Within rev-vdW-DF2, BN (Fm-3m) is found to have a heat of formation of 0.39 eV/atom. Experiment gives BN (hexagonal, P63/mmc) a formation enthalpy of -60.7 kcal/mol (298 K, combustion calorimetry). rhombohedral LaBi<sub>2</sub>FeO<sub>6</sub> (R3) was studied in PBEsol (remark: doubtful), where its electron band mass equals 3.73 m_e. orthorhombic In<sub>2</sub>Al<sub>2</sub>PBi<sub>3</sub> (Pmm2) ((010) plane strained biaxially by +1.2%) was studied in MACE-MPA-0 (machine-learned potential), where its ΔE vs. the undeformed cell equals 1.740 meV per atom and its ⟨σ<sub>∥</sub>⟩ (tension positive) equals 0.713 GPa. CdI2-type hafnium diselenide ((0001) plane strained biaxially by +1.5%) was studied in rev-vdW-DF2, where its computed minimum direct band gap equals 1.404 eV. Experiment gives unstrained HfSe2 (1T, P-3m1) a smallest direct gap of 2.02 eV (reflectivity).